Calculated properties

Calculations on Na<sub>2</sub>BaMgP<sub>2</sub>O<sub>8</sub> (space group P-3) (-1.5% biaxial strain in the (0001) plane) with PET-MAD-S 1.6 (machine-learned potential) yield a strain energy of 3.708 meV per atom and a mean in-plane stress σ<sub>∥</sub> (positive = tensile) of -3.362 GPa. Calculations on ZrNb<sub>3</sub>N<sub>4</sub> (space group R-3m) (at 4 GPa) with PBE yield an a of 3.147 Å, a c-axis length of 30.64 Å, a crystal density of 8.075 g/cc, an average nearest-neighbor distance ⟨d<sub>NN</sub>⟩ of 2.211 Å, a min. Nb–1NN distance of 2.196 Å and a longest Nb bond length in the first coordination shell of 2.217 Å. Calculations on ordered Hg<sub>0.5</sub>Zn<sub>0.5</sub>S (space group P6<sub>3</sub>mc) with TASK yield a calculated minimum direct band gap of 1.548 eV. With PBEsol, we obtain for ordered K<sub>0.25</sub>Cs<sub>0.75</sub>Br<sub>0.25</sub>I<sub>0.25</sub>Cl<sub>0.5</sub> (space group P4/mmm) (+4.5% shear strain between [001] and [100]) an average nearest-neighbor distance ⟨d<sub>NN</sub>⟩ of 3.481 Å, a min. Cl–1NN distance of 3.481 Å and a longest Cl bond length in the first coordination shell of 3.584 Å. Calculations on NaTlSb2Se4 (space group C2/m) (+2% uniaxial strain along [001]) with PBEsol yield a longest Na bond length in the first coordination shell of 3.039 Å and an avg. transverse strain ε<sub>T</sub> of -0.673 %. With optB86b-vdW, we obtain for AuCu3-type ThSn<sub>3</sub> an E<sub>f</sub> of -0.50 eV/atom. With SCAN, we obtain for rhombohedral Sb (space group R-3m) an average volume per atom of 30.0 Å³ per atom. In experiments on Sb (R-3m), the volume is 30.20 Å³/atom (diffraction). Calculations on ordered Hf<sub>0.25</sub>Ti<sub>0.75</sub>Si (space group P2<sub>1</sub>/m) (P21/m order with 40% unlike pairs) with LAK yield an average DOS within approximately ±0.4 eV of the Fermi level of 0.334 states/eV per atom. Calculations on Ga<sub>2</sub>B<sub>2</sub>N<sub>3</sub>As (space group P-6m2) with rev-vdW-DF2 yield a crystal density of 4.093 g/cc, an average nearest-neighbor distance ⟨d<sub>NN</sub>⟩ of 1.815 Å, an a of 3.144 Å, a c-axis length of 13.17 Å and a mean Ga-site bond distance (CN = 3) of 1.815 Å. Calculations on Ca<sub>4</sub>GeN<sub>4</sub> (space group P2<sub>1</sub>/c) (-3% biaxial strain in the (010) plane) with r²SCAN+D3(BJ)-ATM yield a hole effective mass m<sub>h</sub>* harmonically averaged over directions of 1.297 m_e. Calculations on Ga2AlP2Sb (space group I-4m2) with SCAN yield a hole effective mass m<sub>h</sub>* harmonically averaged over directions of 0.170 m_e. Calculations on ordered Ge<sub>0.5</sub>Si<sub>0.5</sub>O<sub>2</sub> (space group P2<sub>1</sub>) (-1% biaxial strain in the (001) plane) with PBEsol yield an a of 4.943 Å, a b-axis length of 4.983 Å, a c-axis length of 7.042 Å, a crystal density of 3.153 g/cc, an average nearest-neighbor distance ⟨d<sub>NN</sub>⟩ of 1.665 Å and a min. Ge–1NN distance of 1.744 Å. Calculations on CaMg<sub>2</sub>Bi<sub>2</sub> (space group P-3m1) (+1% uniaxial strain along [1-100], other dimensions held) with PBEsol (remark: without LO-TO splitting) yield a highest phonon wavenumber at q = 0 (without LO–TO splitting) of 231 cm-1. Calculations on ordered Cd<sub>0.5</sub>Hg<sub>0.5</sub>Te (space group R3m) with PBE yield an average volume per atom of 36.6 Å³ per atom. Calculations on AgCu<sub>2</sub>Sn (space group P-6m2) with PET-OMAD-S (machine-learned potential) yield an average volume per atom of 17.3 Å³ per atom. With r²SCAN+rVV10, we obtain for Ni<sub>3</sub>Cu<sub>3</sub>Sn<sub>2</sub> (space group R3m) (at 3 GPa) an average DOS within approximately ±0.2 eV of the Fermi level of 0.426 states/eV per atom. With MACE-MPA-0 (machine-learned potential), we obtain for Mo<sub>12</sub>Pt<sub>2</sub>AgAl (space group P2/m) (-3% biaxial strain in the (010) plane) a strain energy of 45.67 meV per atom and a mean in-plane stress σ<sub>∥</sub> (positive = tensile) of -16.61 GPa. With PBE+D3(BJ), we obtain for ordered Cd<sub>0.5</sub>Hg<sub>0.5</sub>Br<sub>2</sub> (space group P-4m2) (+0.75% biaxial strain in the (001) plane) a strain energy of 0.168 meV per atom and a mean in-plane stress σ<sub>∥</sub> (positive = tensile) of 0.129 GPa. With PBEsol, we obtain for body-centered cubic Ta an average DOS within approximately ±0.2 eV of the Fermi level of 1.309 states/eV per atom, an average v<sub>F</sub> of 6.114 10⁵ m/s, a Hill-averaged shear modulus G<sub>H</sub> of 73.04 GPa, a Young's modulus (Voigt–Reuss–Hill average) of 196.3 GPa, an elastic stiffness c11 of 288.6 GPa and an elastic stiffness c12 of 169.2 GPa. When it is measured, the shear modulus is 69.2 GPa (bcc), the Young's modulus is 188 GPa (polycrystal, powder metallurgy, read from smoothed curve), the C11 is 261 GPa (bcc, single crystal, 300 K, adiabatic) and the C12 is 157 GPa (cubic, single crystal, 298 K, adiabatic). Calculations on K<sub>2</sub>Ni<sub>12</sub>As<sub>7</sub> (space group P-6) with PBE yield an a of 9.533 Å and a c-axis length of 3.835 Å. As measured, K2Ni12As7 (P-6) has a = 9.429, c = 3.743 Å (diffraction). With PBEsol, we obtain for a 2D sheet of VSnSe<sub>4</sub> (-2% uniaxial strain along a shortest lattice vector) a workfunction of 5.37 eV. Calculations on La<sub>2</sub>RuCuSb<sub>4</sub> (space group P-4m2) (+0.5% biaxial strain in the (100) plane) with PBE yield a net magnetic moment μ of 0.04 Bohr magnetons per atom. With PBEsol, we obtain for a sheet of GeBi2S2Te2 (+3.2% uniaxial strain in its plane, at right angles to a shortest lattice vector, other dimensions held) (remark: doubtful) a valence band maximum below the vacuum level of 5.64 eV. Calculations on Ga2AlPAs2 (space group I-4m2) (-2.4% biaxial strain in the (100) plane) with PBEsol+D3(BJ) yield a hole effective mass m<sub>h</sub>* harmonically averaged over directions of 0.200 m_e, a strain energy of 12.82 meV per atom and a mean in-plane stress σ<sub>∥</sub> (positive = tensile) of -4.055 GPa.